Formula, Symmetry, Case, experimental value, Functional, Remark, Result
AlIn₄P₅, "R3m, rhombohedral", -, "Al0.2In0.8P (P63mc): band gap 1.8 eV (nanostructure, 300 K, broad cathodoluminescence peak assigned to the shell)", DFT-r2SCAN, -, theoretical band gap 1.23 eV
CdPbSSe, R3m, -, -, DFT-PBE, -, theoretical minimum direct band gap 0.951 eV
Mo₂W₅C₇, "Cm, monoclinic", -, -, DFT-r2SCAN, -, mean density of states in a window of roughly ±0.4 eV centred on E_F 0.160 states/eV per atom
tiemannite (mercury selenide), -, -, "shear modulus 14.8 GPa (isotropic average of measured elastic constants), C11 59.5 GPa (single crystal, 298 K), C12 44 GPa (300 K), C44 22 GPa (cubic), Poisson's ratio 0.361 (isotropic average of measured elastic constants)", DFT-PBE, doubtful, modulus of rigidity (Hill average) 11.90 GPa; Hill Young's modulus E_H 32.66 GPa; elastic stiffness constant C11 50.18 GPa; elastic stiffness constant C12 38.73 GPa; elastic stiffness constant C44 19.33 GPa; Poisson's ratio ν_H in the Hill approximation 0.372
In₈AuPd, "C222, orthorhombic", -, -, DFT (LDA), doubtful: it includes the strain energy of another functional's geometry, "E_mix (ref. AuIn₄ and PdIn₄, both Ccce) -0.794 meV/atom"
MgTe (magnesium telluride), "P6₃mc, hexagonal", -, -, DFT-PBE, -, average volume per atom 34.5 A^3/atom
Mn₂V₂O₇ (manganese pyrovanadate), "C2/m, monoclinic", "(010) surface plane, slab thickness = 12.8 Å", -, DFT (LDA), -, surface energy per unit area 0.92 J m-2
α-lithium gallate, -, "(112̄0) surface plane, slab thickness = 8.7 Å", -, WC, -, electron affinity 3.31 eV